First-principles data

crystal  space group  measured  theory  volume per atom [Å³/atom]
SnI₂  C2/m, no. 12  -  r2SCAN+rVV10  38.4
Heusler InZrPd₂  -  -  GGA-PBE  18.2
Zn3FeInO6  R3m  -  r2SCAN+U  11.8
FePb₃Sb₈O₂₄  P-31m, no. 162  -  r2SCAN+U+rVV10  13.8
Hg₃AgTlS₄  C2, no. 5  -  r2SCAN+rVV10  24.6
wulfenite (MoPbO₄)  I4₁/a, no. 88  volume 14.90 Å³/atom (diffraction)  GGA-PBE  15.6
TiNa₂O₃  Cc, no. 9  -  r²SCAN  14.7
PbYb  P4/mmm, no. 123  volume 28.72 Å³/atom (diffraction)  r²SCAN  28.3